Computed values

r2SCAN gives CaNb₂O₆ (C2/m) (-1% biaxial strain in the (001) plane) (remark: without LO-TO splitting) a highest phonon wavenumber at q = 0 (without LO–TO splitting) of 863 cm-1. Experimentally, unstrained CaNb2O6 (Pbcn) has a highest zone-centre phonon of 904 cm⁻¹ (powder, FT-Raman at room temperature).